Simulation summary

Task: estimate the DFT-r2SCAN result for a (10-11) slab of ZnGeAsP (R3m) (top layer a half-occupied layer of Zn, then P).
Answer: WF 5.0 eV

Task: estimate the r2SCAN+rVV10 result for the (001) surface of Bi4As3S (Pm) (ending in Bi over 2 As).
Answer: WF 3.8 eV

Q: What does DFT-r2SCAN give for a (101) slab of YbFe2Ge2 (I4/mmm) (top layer a half-occupied layer of Yb, then Fe)?
A: The WF is 3.4 eV.

Task: estimate the DFT-r2SCAN result for a (111) slab of CaPt4Au (F-43m) (top layer Ca, then Pt).
Answer: WF 3.3 eV

Task: estimate the DFT-r2SCAN result for a (001) slab of FeCo3 (P4/mmm) (top layer Co, then Co and Co).
Answer: WF 3.9 eV

Task: estimate the DFT-r2SCAN result for a (0001) slab of Mg3Nb6O11 (P-3m1) (top layer Mg, then 3 O).
Answer: WF 3.4 eV

Task: estimate the DFT-r2SCAN result for a (110) slab of Zr2Au2In (P4/mbm) (top layer a half-occupied layer of Zr, then 2 In).
Answer: WF 4.0 eV

Q: What does DFT-r2SCAN give for a (001) slab of Ni3Pt (I4/mmm) (top layer NiPt, then 2 Ni)?
A: The WF is 5.3 eV.

Q: What does DFT-r2SCAN give for a (110) slab of Co2ZnGe (Fm-3m) (top layer Co2ZnGe, then Co2ZnGe)?
A: The WF is 4.8 eV.

Task: estimate the DFT-r2SCAN result for a (10-10) slab of TiTa2AlC2 (P6_3/mmc) (top layer 0.5 Al (out of TiAl), then Ta (out of TaC), C (out of TaC), TiAl0.5 (out of TiAl) and TaC).
Answer: WF 4.1 eV

Q: What does DFT-r2SCAN give for a (111) slab of YMgCu4 (F-43m) (top layer a half-occupied layer of Mg, then 3 Cu)?
A: The WF is 3.5 eV.

Task: estimate the DFT-r2SCAN result for the (100) surface of La6Mg5Ga (Cmmm) (ending in La6Mg5Ga over La6Mg5Ga).
Answer: WF 3.2 eV

Task: estimate the r2SCAN+rVV10 result for a (100) slab of Ba5P5I3 (C2/m) (top layer P, then Ba).
Answer: WF 3.0 eV

Task: estimate the DFT-r2SCAN result for a (100) slab of CaAuGa6 (P4/mmm) (top layer CaAuGa2, then 4 Ga).
Answer: WF 4.0 eV

Q: What does DFT-r2SCAN give for a (110) slab of Sr2MnNbO6 (I4/m) (top layer Sr2O2, then O)?
A: The WF is 1.8 eV.

Q: What does DFT-r2SCAN give for a (10-11) slab of Sr2Rh3Ir (R-3m) (top layer a half-occupied layer of Rh, then Sr)?
A: The WF is 2.3 eV.

Task: estimate the DFT-r2SCAN result for the (110) surface of Sc3RhC4 (C2/m) (ending in C over Sc, C and Rh).
Answer: WF 3.5 eV

Task: estimate the DFT-r2SCAN result for a (111) slab of Nd4MgIr (F-43m) (top layer 3 Nd, then Mg3Ir).
Answer: WF 3.0 eV

Q: What does DFT-r2SCAN give for a (01-12) slab of Sc2Co3Ir (R-3m) (top layer Sc, then CoIr)?
A: The WF is 3.3 eV.

Q: What does DFT-r2SCAN give for a (201) slab of La2Rh2In (P4/mbm) (top layer Rh, then La)?
A: The WF is 3.2 eV.

Q: What does DFT-r2SCAN give for the (101) surface of Ca6MgAl (I4/mmm) (ending in Ca over Ca and Mg)?
A: The WF is 2.9 eV.

Q: What does r2SCAN+rVV10 give for a (010) slab of Sc3ZrSb4 (Cmmm) (top layer ScZrSb2, then Sc2Sb2)?
A: The WF is 3.9 eV.

Task: estimate the DFT-r2SCAN result for the (010) surface of Er3CoSi3 (C2/m) (ending in Er3CoSi3 over Er3CoSi3).
Answer: WF 3.8 eV

Q: What does DFT-r2SCAN give for the (20-1) surface of Sc2Si9B36C (Cm) (ending in Si3B3C over Si)?
A: The WF is 4.3 eV.

Task: estimate the DFT-r2SCAN result for a (001) slab of V3O5F (Pmn2_1) (top layer O, then V).
Answer: WF 5.9 eV

Q: What does DFT-r2SCAN give for the (001) surface of Zr5NbC5 (C2/m) (ending in ZrC over ZrC and NbC)?
A: The WF is 3.0 eV.

Q: What does DFT-r2SCAN give for a (100) slab of Pd3In (Pm-3m) (top layer 2 Pd, then PdIn)?
A: The WF is 4.8 eV.

Q: What does r2SCAN+rVV10 give for a (20-1) slab of Ta2PtSe7 (C2/m) (top layer Se (out of TaSe), then a half-occupied layer of Se, Ta, Se, a half-occupied layer of Se, Pt, Se, Se, Ta (out of TaSe) and Se)?
A: The WF is 5.6 eV.

Task: estimate the DFT-r2SCAN result for the (010) surface of NbNi3 (Pmmn) (ending in half a plane of Ni over NbNi).
Answer: WF 4.5 eV

When FeSn (hexagonal kagome (alternating Fe3Sn and Sn2 layers), P6/mmm) is measured, the work function is 4.1 eV (film, (0001) face, secondary electron cut-off photoemission).
Task: estimate the DFT-r2SCAN result for a (10-10) slab of hexagonal FeSn (top layer a half-occupied layer of FeSn, then Sn).
Answer: WF 4.3 eV

Measurements on W2C (phase not stated) find a work function of 4.58 eV (Richardson constant 190 A/cm2K2).
Q: What does DFT-r2SCAN give for a (001) slab of orthorhombic W2C (top layer W, then W)?
A: The WF is 4.7 eV.

Q: What does DFT-r2SCAN give for a (301) slab of Ti5O2 (C2/c) (top layer Ti5O2, then Ti5O2)?
A: The WF is 3.3 eV.